Simulation summary

Sc3GaC [P63/mmc, hexagonal], constrained to the Sc3GaO lattice / DFT (r2SCAN) (remark: doubtful) / density of states within about 0.2 eV of the Fermi level: 0.300 states/eV per atom
CuAgBi [P63mc, hexagonal] / DFT (r2SCAN) / density of states within about 0.2 eV of the Fermi level: 0.417 states/eV per atom
TaCuGeSi [P4/nmm, tetragonal] / DFT-LDA / density of states within about 0.2 eV of the Fermi level: 0.226 states/eV per atom
Pt2CoAl [P4/mmm, tetragonal] / hybrid DFT (HSE06) / density of states within about 0.2 eV of the Fermi level: 0.313 states/eV per atom / spin polarisation near the Fermi level: -47.33 % / shear modulus (Hill average): 77.50 GPa / Young's modulus (Hill average): 206.0 GPa / elastic constant C11: 265.6 GPa / elastic constant C12: 170.6 GPa
Fe2Cu3 [I4/mmm, tetragonal] / BLYP / density of states within about 0.2 eV of the Fermi level: 0.740 states/eV per atom / spin polarisation near the Fermi level: -58.35 % / largest spin moment on one atom: 2.657 μB
SnP [R3m, rhombohedral] / r2SCAN-L / density of states within about 0.2 eV of the Fermi level: 0.038 states/eV per atom
NiCu5 [P2/m, monoclinic] / BEEF-vdW / density of states within about 0.2 eV of the Fermi level: 0.408 states/eV per atom
CrIn4 [Im-3m, cubic] / DFT-LDA / density of states within about 0.2 eV of the Fermi level: 0.189 states/eV per atom
Sr2CuO4 [I4/mmm, tetragonal], pressurized to 4 GPa / optB86b-vdW / density of states within about 0.2 eV of the Fermi level: 0.594 states/eV per atom
FeAl [Cmcm, orthorhombic] / vdW-DF-C09 / density of states within about 0.2 eV of the Fermi level: 0.635 states/eV per atom / mean Fermi velocity: 3.246 10⁵ m/s / spin polarisation near the Fermi level: -36.17 % / largest spin moment on one atom: 1.813 μB [experimental value: FeAl (Pm-3m): ordered moment = 0 μB (for Fe)]
MgYPdRh [F-43m] / OFR2 (remark: doubtful: the average over energy may be far from the value at the Fermi level itself, and can even change the other way) / density of states within about 0.2 eV of the Fermi level: 0.473 states/eV per atom
SnSiGe2 [Pm], +1% uniaxial strain along [010] / DFT (PBEsol) / density of states within about 0.2 eV of the Fermi level: 0.047 states/eV per atom / energy relative to the unstrained cell: 0.719 meV/atom / uniaxial stress, positive in tension: 0.938 GPa
GdNi2B2C [I4/mmm, tetragonal] / DFT-LDA / density of states within about 0.2 eV of the Fermi level: 0.470 states/eV per atom / spin polarisation near the Fermi level: -13.40 % / largest spin moment on one atom: 6.782 μB
Ti4GaSiC2 [P-6m2, hexagonal] / vdW-DF-C09 / density of states within about 0.2 eV of the Fermi level: 0.358 states/eV per atom
TiTa4Mo [C2/m, monoclinic] / GAM / density of states within about 0.2 eV of the Fermi level: 1.259 states/eV per atom
MgTi3C [Pm-3m, cubic] / DFT (PBEsol) / density of states within about 0.2 eV of the Fermi level: 0.593 states/eV per atom / shear modulus (Hill average): 104.3 GPa / Young's modulus (Hill average): 251.0 GPa / elastic constant C11: 305.3 GPa / elastic constant C12: 58.99 GPa / elastic constant C44: 93.31 GPa